DFT results

| Formula | Space group | System | Theory | Remark | ω_max(Γ) [1/cm] | measured |
|---|---|---|---|---|---|---|
| CdZn3SO3 | Pm, no. 6 | +0.75% isotropic strain within the (001) plane | GGA-PBEsol | without LO-TO splitting | 527 | - |
| SnGe4 | R3m, no. 160 | - | GFN1-xTB (tight binding) | without LO-TO splitting | 248 | - |
| 2H-MoTe2 | P6_3/mmc, no. 194 | +1.2% [1-100] uniaxial strain | rVV10 | without LO-TO splitting | 272 | unstrained MoTe2 (P63/mmc): highest zone-centre phonon 290 cm⁻¹ (micro-Raman) |
| BP | - | sheet | PBE+D3(BJ) | without LO-TO splitting | 966 | - |
| chalcopyrite AgGaSe2 | - | -2.4% isotropic strain within the (001) plane | GGA-PBEsol | without LO-TO splitting | 243 | unstrained AgGaSe2 (I-42d): highest zone-centre phonon 252.1 cm⁻¹ (polarised infrared spectroscopy) |
| GeSiO4 | P-42_1m, no. 113 | +0.5% [001] uniaxial strain | GGA-PBEsol | without LO-TO splitting | 872 | - |
| Li3Cd | Fm-3m | on the lattice of Li3Pt | PET-MAD-S 1.6 (machine-learned potential) | without LO-TO splitting | 449 | - |
| corundum-type In2O3 | - | applied [1-100]–[0001] shear of +4.5% | GGA-PBEsol | without LO-TO splitting | 597 | unstrained In2O3 (R-3c): highest zone-centre phonon 590.3 cm⁻¹ (powder, room-temperature Raman scattering) |